DFT results

formula	space group	system	experimental value	theory	remark	result
Al3 Ga2 P8 Sc3	No. 35	under biaxial strain of +1.6% in the (001) plane, other dimensions fixed	-	r2SCAN	-	electron band mass 0.36 m_e
Hf1 S2 Se2 Ta1	No. 164	-	-	HSE06	-	calculated band gap 0.00 eV
HfMnGaC	P-6m2	-	-	MACE-MPA-0 (machine-learned potential)	-	elastic stiffness coefficient c44 88.31 GPa; νH 0.257; polycrystalline longitudinal elastic wave velocity vl 4.669 km/s; shear sound speed (polycrystalline) 2.670 km/s; θD from elastic constants 370.2 K
LiH4PCO3	No. 14	under uniaxial strain of +2.4% in the [010] direction	unstrained LiH4PCO3 (P21/c): volume 9.95 Å³/atom (85 K, diffraction)	rVV10	-	V/N 9.9 Å³/atom
Ag2 Hg1 Pb1 S2 Te2	No. 5	under uniaxial strain of +1% in the [010] direction	-	PBEsol	-	electronic density of states near the Fermi level (within about 0.2 eV) 0.253 states/eV per atom; energy relative to the unstrained structure 0.161 meV atom⁻¹; σ_uniaxial (tensile > 0) 0.178 GPa
F5 Ni1 Rb2	No. 123	collinear AFM, moments changing sign from one (110) plane to the next	-	HSE06	-	magnetic moment per atom 0.00 Bohr magnetons per atom
Fe1 Ir4 Si2	No. 166	-	-	BLYP	-	electronic density of states near the Fermi level (within about 0.2 eV) 0.461 states/eV per atom; near-EF spin polarization -25.43 %; maximum site-projected spin moment 2.905 Bohr magnetons
PdFe	Pm-3m	on the lattice of CoFe	-	PBEsol	without LO-TO splitting	top zone-centre optical mode 282 cm^-1
Hg4STe3	P3m1	-	-	PBEsol	-	V/N 32.4 Å³/atom
MnRhP	P-62m	-	saturation moment per atom 1 μB (4.2 K, magnetization)	LDA	-	magnetic moment per atom 1.03 Bohr magnetons per atom
MnBr3	R-3	spins ferromagnetic	-	r2SCAN	-	magnetic moment per atom 1.00 Bohr magnetons per atom
Cu5 Ta1	No. 189	-	-	PET-OMat-S (machine-learned potential)	-	V/N 12.9 Å³/atom